{"compound": "manganese nickel phosphide MnNiP2", "space_group": "P-3m1", "method": "PBEsol", "atomic volume [A^3/atom]": 12}
{"compound": "potassium gold sulfide KAu3S2", "space_group": "C2/m", "method": "PET-MAD-S 1.6+D3(BJ) (machine-learned potential)", "remark": "doubtful: it relaxed to a cell whose proportions differ from the given one's by over 8%; without LO-TO splitting", "top zone-centre optical mode [cm⁻¹]": 350}
{"compound": "InBNP", "space_group": "P3m1", "system": "-2.4% biaxial strain in the (0001) plane", "method": "PET-MAD-S 1.6+D3(BJ) (machine-learned potential)", "remark": "without LO-TO splitting", "top zone-centre optical mode [cm⁻¹]": 916}
{"compound": "In8P3As5", "space_group": "Pm", "system": "+2% biaxial strain in the (001) plane, other dimensions held", "method": "r2SCAN", "ΔE vs. the undeformed cell [meV atom⁻¹]": 9.616, "⟨σ_∥⟩ (tension positive) [GPa]": 2.709}
{"compound": "HfZrSi2O8", "space_group": "I-4m2", "system": "-3% biaxial strain in the (001) plane", "observed": "unstrained HfZrSi2O8 (alloy, I41/amd): highest zone-centre phonon 1014 cm⁻¹ (Raman spectroscopy)", "method": "LDA", "remark": "without LO-TO splitting", "top zone-centre optical mode [cm⁻¹]": 1075}
{"compound": "Ta3W2C5", "space_group": "Immm", "system": "+1% biaxial strain in the (001) plane, other dimensions held", "method": "PBE", "average distance from each atom to its closest neighbor [Å]": 2.221, "shortest W–neighbor distance in the first coordination shell [Å]": 2.212, "longest W–X distance (X = first-shell neighbor) [Å]": 2.244}
{"compound": "Ba3Mg2HgB3O9F3", "space_group": "R3", "method": "SevenNet-0 (machine-learned potential)", "lowest Γ-point phonon frequency excluding acoustic modes (imaginary reported as negative) [cm⁻¹]": 14.53}
{"compound": "NbTi3C4", "space_group": "R-3m", "observed": "Ti0.75Nb0.25C (alloy, Fm-3m): Young's modulus 497 GPa (nanoindentation)", "method": "MACE-MPA-0 (machine-learned potential)", "Hill-averaged shear modulus G_H [GPa]": 196.9, "Young's modulus (Voigt–Reuss–Hill average) [GPa]": 478.6, "elastic constant C11 [GPa]": 530.5, "elastic constant C12 [GPa]": 143.6, "elastic constant C13 [GPa]": 166.6, "elastic constant C33 [GPa]": 510.3}
{"compound": "zinc-blende GaAs", "space_group": "F-43m", "system": "+1% uniaxial strain along [110]", "method": "bond-order (force field)", "ΔE vs. the undeformed cell [meV atom⁻¹]": 0.757, "σ (uniaxial, tension positive) [GPa]": 1.068}
{"compound": "palladium nickel silicide PdNiSi2", "space_group": "P2_1/m", "system": "-0.75% biaxial strain in the (001) plane", "method": "PBEsol", "atomic volume [A^3/atom]": 13}
{"compound": "In5GaSbAs5", "space_group": "P3m1", "method": "optB88-vdW", "formation energy [eV/atom]": -0.2}
{"compound": "TiTaMo4", "space_group": "Amm2", "system": "+2.4% uniaxial strain along [001]", "method": "PBE", "near-Fermi-level density of states (DOS, window half-width ≈ 0.2 eV) [states/eV per atom]": 0.661, "ΔE vs. the undeformed cell [meV atom⁻¹]": 6.129, "σ (uniaxial, tension positive) [GPa]": 4.869}
{"compound": "lanthanum ruthenium silicide LaRu3Si2", "space_group": "P6/mmm", "system": "at 8 GPa", "method": "PBEsol", "near-Fermi-level density of states (DOS, window half-width ≈ 0.2 eV) [states/eV per atom]": 0.892}
{"compound": "Ge3Si5", "space_group": "Cm", "system": "-1.5% uniaxial strain along [100]", "method": "PBEsol", "lowest Γ-point phonon frequency excluding acoustic modes (imaginary reported as negative) [cm⁻¹]": 73.77}
{"compound": "V3ReS8", "space_group": "P-6m2", "system": "at 0.5 GPa", "method": "PBE", "net spin moment [μ_B/atom]": 0.1}
{"compound": "gold germanide AuGe2", "space_group": "Fm-3m", "method": "PW91+SOC", "near-Fermi-level density of states (DOS, window half-width ≈ 0.2 eV) [states/eV per atom]": 0.534, "avg. Fermi velocity v_F [10⁵ m/s]": 8.169}
{"compound": "strontium titanium hafnium oxide SrTi2HfO6", "space_group": "R32", "method": "r2SCAN", "remark": "doubtful: it includes the strain energy of another functional's geometry", "formation energy [eV/atom]": -3.2}
{"compound": "strontium tin oxide SrSnO2", "space_group": "P4mm", "method": "r2SCAN+rVV10", "formation energy [eV/atom]": -2.2}
{"compound": "tin magnesium oxide Sn3MgO4", "space_group": "P4mm", "method": "PBE+D3(BJ)", "calculated E_gap [eV]": 1.0}
{"compound": "Ga2PN", "space_group": "P-4m2", "system": "P222 order", "method": "PBE+D3", "remark": "doubtful: it includes the strain energy of another functional's geometry", "relative energy vs. P-4m2 ordering [meV atom⁻¹]": -0.450}
{"compound": "manganese nickel fluoride MnNiF4", "space_group": "P4/nbm", "method": "vdW-DF2", "formation energy [eV/atom]": -2.5}
{"compound": "yttrium scandium nitride YSc2N3", "space_group": "I4/mmm", "method": "BLYP", "Hill-averaged shear modulus G_H [GPa]": 128.2, "Young's modulus (Voigt–Reuss–Hill average) [GPa]": 306.5, "elastic constant C11 [GPa]": 346.3, "elastic constant C12 [GPa]": 62.34, "elastic constant C13 [GPa]": 92.89}
{"compound": "TiSSe", "space_group": "P63mc", "system": "on the lattice of MoSSe", "method": "LDA", "near-Fermi-level density of states (DOS, window half-width ≈ 0.2 eV) [states/eV per atom]": 0.449}
{"compound": "TiTa3Co8 intermetallic", "space_group": "P3m1", "system": "+1.5% uniaxial strain along [0001]", "method": "rSCAN", "calculated E_gap [eV]": 0.0}
{"compound": "ordered ReSe0.75Te1.25", "space_group": "Pm", "method": "SCAN", "near-Fermi-level density of states (DOS, window half-width ≈ 0.4 eV) [states/eV per atom]": 0.486}
{"compound": "fcc In", "observed": "In (I4/mmm): volume 25.49 Å³/atom (diffraction)", "method": "PBEsol", "atomic volume [A^3/atom]": 26}
{"compound": "ZnC2Se2", "space_group": "Pc", "system": "+1.2% biaxial strain in the (010) plane", "method": "PBEsol", "atomic volume [A^3/atom]": 15}
{"compound": "cubic PbZrO3", "space_group": "Pm-3m", "method": "WC", "remark": "doubtful", "orientationally averaged effective hole mass (harmonic average) [m₀]": 1.639}
{"compound": "PtNiAl3 intermetallic", "space_group": "P3m1", "method": "PBEsol", "near-Fermi-level density of states (DOS, window half-width ≈ 0.2 eV) [states/eV per atom]": 0.213}
{"compound": "zinc tin nitride ZnSnN2", "space_group": "P-6m2", "method": "PBEsol+D3(BJ)", "atomic volume [A^3/atom]": 14}
{"compound": "Ga2Al2P3As", "space_group": "Amm2", "system": "+2.4% uniaxial strain along [010], other dimensions held", "method": "LDA", "ΔE vs. the undeformed cell [meV atom⁻¹]": 5.765, "σ (uniaxial, tension positive) [GPa]": 3.681}
{"compound": "ZrGeO4", "space_group": "P4/nbm", "method": "r2SCAN", "calculated E_gap [eV]": 4.1}